Computed values

crystal  space group  case  functional  remark  result  experimental value
Sb2 Se1 Te2  -  nanosheet  PET-OMat-S+D3(BJ) (machine-learned potential)  doubtful: the cell and its end members may not have kept one structure  energy of mixing from Sb2Se3 and Sb2Te3 as such sheets -10.98 meV/atom  -
Ti2InC MAX phase  -  (11-20) surface, 4.7 Å thin film  r²SCAN  -  density of states within about 0.2 eV of the Fermi level 0.726 states/eV per atom  -
Pd3Pt2NiSi3 (palladium platinum nickel silicide)  Pm  -  WC  -  density of states within about 0.4 eV of the Fermi level 0.242 states/eV per atom  -
ordered Ge1.5Si1.5N4  R3  Si_Ge⁰, supercell of 28 atoms  r²SCAN  -  computed widest gap near the Fermi level 3.622 eV; computed gap between filled and empty levels 3.622 eV  -
pyrite-type PtP2  Pa-3  -  HSE06  -  computed widest gap near the Fermi level 1.841 eV; computed gap between filled and empty levels 1.841 eV  -
Ni2Ge3 (nickel germanide)  P-3m1  (10-10) surface, 3.5 Å thin film  PBE  -  mean distance to the nearest neighbour 2.334 Å; distance between the film's outermost nuclei 2.508 Å; shortest distance between two atoms 2.324 Å  -
ordered InAs0.4Sb0.6  R3m  -  PBEsol  -  lowest optical phonon at the zone centre (negative if imaginary) 24.16 cm⁻¹  -
ZnCdHg10Te12 (zinc cadmium mercury telluride)  P1  -  rev-vdW-DF2  -  electron effective mass 0.49 m_e  -
FeGa3 intermetallic  P42/mnm  -  PBE  -  volume 16.1 Å³/atom  volume = 16.07 Å³/atom (diffraction)
Cu6 S5 Se1  P3m1  V_Cu⁰ (site 1 of 6), 36-atom supercell, referenced to the pure elements  PBE  -  formation energy 0.42 eV  -
C40 NbSi2  P6222  (0001) surface, 6.6 Å thin film  PET-OMAD-S (machine-learned potential)  -  surface energy 2.13 J/m2  -
As6 Bi1 Ga6 In2 P1  Imm2  -  HSE06  doubtful: it includes the strain energy of another functional's geometry  energy of mixing from InGa3As3Bi and InGa3As3P in the Amm2 structure 8.270 meV/atom  -
ordered Si0.5Sn0.5  Cm  -  r²SCAN  -  volume 26.9 Å³/atom  -
α-MgCl2  -  nanosheet, 2 ML  PET-MAD-S 1.6+D3(BJ) (machine-learned potential)  -  cleavage energy 0.22 J/m2  -
alpha-quartz SiO2  P3121  (0001) surface, 9.2 Å thin film  PBE  -  surface energy 2.22 J/m2  SiO2 (quartz, P3121): mean surface energy = 0.78 J/m² (powder)
Hf2ZrNbO8 (hafnium zirconium niobium oxide)  Amm2  Zr_Hf⁰, supercell of 24 atoms  PBEsol  -  mean outward shift of the defect site's first shell of neighbours 0.012 Å; largest shift of a host atom 0.031 Å  -
Hf4N3 (hafnium nitride)  I4/mmm  (100) surface, 11.2 Å thin film  PBEsol  -  mean distance to the nearest neighbour 2.191 Å; distance between the film's outermost nuclei 9.175 Å; shortest distance between two atoms 2.145 Å  -
C1 Cr2 N1 Nb2  P4mm  Ta_Nb (next to 4 C and 1 N), 1 out of 8  SevenNet-0 (machine-learned potential)  -  substitution energy -0.22 eV  -
quartz-type GeO2  -  (0001) surface, 9.5 Å thin film  PBE  -  ionization potential 8.21 eV  -
FeCoNi2B2 (iron cobalt nickel boride)  Fmm2  -  r²SCAN  -  volume 8.8 Å³/atom  -
rutile VO2  P42/mnm  (001) surface, 7.1 Å thin film  PBEsol  doubtful: it includes the strain energy of another functional's geometry  surface energy 1.43 J/m2  -
hcp Cu  P63/mmc  (0001) surface, 10.6 Å thin film  rSCAN  -  computed band gap 0.00 eV  bulk Cu (Fm-3m): band gap = 0 eV (a metal, no gap)
galena (PbS)  Fm-3m  (001) surface, 14.7 Å thin film  LAK  -  electron affinity 3.14 eV  PbS (Fm-3m): electron affinity = 4.6 eV (300 K)
Al2 As4 Ga3 P1  R3m  -  LDA  -  elastic constant C13 37.24 GPa; elastic constant C33 155.9 GPa; elastic constant C44 40.78 GPa; Poisson's ratio (Hill average) 0.249; Vickers hardness (empirical estimate) 6.987 GPa  -